Simulation summary

Q: What does PBEsol give for NbPSe [Immm]?
A: The a-axis lattice constant is 3.429 angstrom, the b is 4.806 angstrom, the cell parameter along the c axis is 12.40 angstrom, the density is 6.596 g cm⁻³, the avg. NN distance r_NN is 2.507 angstrom and the shortest P nearest-neighbour distance is 2.265 angstrom.
Measurements on it find a = 3.462, b = 4.821, c = 12.33 Å (diffraction, on the paper's own axes).

Q: What does rev-vdW-DF2 give for WReTe4 [P-6m2] (at 4 GPa)?
A: The a-axis lattice constant is 3.495 angstrom, the cell parameter along the c axis is 13.31 angstrom, the density is 10.38 g cm⁻³, the avg. NN distance r_NN is 2.704 angstrom and the avg. NN distance at the W site (6 neighbors) is 2.721 angstrom.

Task: estimate the PBEsol result for 2H-AuAlO2.
Answer: a-axis lattice constant 2.898 angstrom, cell parameter along the c axis 12.18 angstrom, density 9.601 g cm⁻³ and avg. NN distance r_NN 1.966 angstrom

Task: estimate the PBEsol result for Au3InSn4 [P-3m1].
Answer: a-axis lattice constant 4.376 angstrom, cell parameter along the c axis 23.26 angstrom, density 10.16 g cm⁻³ and avg. NN distance r_NN 2.834 angstrom